CdAuSn (F-43m) by SevenNet-0 (machine-learned potential) -> volume per atom 24.6 A^3/atom
rhombohedral Al2PtCo (R3) by SevenNet-l3i5 (machine-learned potential) -> volume per atom 13.4 A^3/atom
CSe2 (P-3m1) by r²SCAN+rVV10 -> volume per atom 16.8 A^3/atom
monoclinic Cd4Pb6Se4TeS5 (Pm), -1.5% uniaxial strain along [100] by SevenNet-0 (machine-learned potential) -> volume per atom 26.9 A^3/atom
hexagonal triuranium octaoxide, started as Amm2 by r²SCAN -> volume per atom 15.1 A^3/atom [expt.: U3O8 (C222): volume 15.08 Å³/atom (diffraction)]
orthorhombic BiInO4 (Cmcm) by HSE06 -> volume per atom 15.4 A^3/atom
Mg2Cd2S3Se (Cmm2) by r²SCAN -> volume per atom 24.8 A^3/atom
orthorhombic VLaSrO4 (Cmcm) by MACE-MPA-0 (machine-learned potential) -> volume per atom 13.9 A^3/atom